Calculated properties

Sn2GeSTe2 [P3m1, trigonal], external pressure of 8 GPa by DFT-PBEsol (remark: without LO-TO splitting) -> top zone-centre optical mode 219 cm^-1
InAl5N4P2 [P3m1, trigonal] by PET-MAD-S 1.6 (machine-learned potential) -> atomic volume 14 Å³/atom
CoPSe [Pmn21] by PBEsol+DMFT -> maximum dynamically screened moment of a d shell in the paramagnetic state 0.000 Bohr magnetons, largest instantaneous d-shell moment m_inst 1.318 Bohr magnetons, quasiparticle mass enhancement 1.159
HfN [P63/mmc] by r2SCAN-L -> atomic volume 12 Å³/atom [lab value: HfN (Fm-3m): volume = 11.53 Å³/atom (diffraction)]
β-beryllium monoxide, uniaxial [100] strain of +4.5% by DFT-PBEsol -> E(ε) − E(0) 11.94 meV per atom, uniaxial stress (+ tensile, − compressive) 12.14 GPa
GaGeO3 [P-31m, trigonal] by SevenNet-0 (machine-learned potential) -> C44 21.46 GPa, Hill-averaged Poisson ratio 0.332, aggregate compressional wave velocity V_P 5.737 km s⁻¹, polycrystalline transverse sound velocity 2.875 km s⁻¹, Debye temperature from elastic constants 407.3 K
AgMg2GaS4 [I-42m] by DFT-PBEsol -> C44 26.64 GPa, maximum phonon frequency at Γ (simulation cell) 352.5 cm^-1, Hill-averaged Poisson ratio 0.361, aggregate compressional wave velocity V_P 5.154 km s⁻¹, polycrystalline transverse sound velocity 2.404 km s⁻¹, Debye temperature from elastic constants 288.7 K
CaAl2O4 (calcium monoaluminate) [P2_1/m, monoclinic] by DFT-PBEsol -> lowest zone-center optical phonon frequency (negative if imaginary) 151.5 cm^-1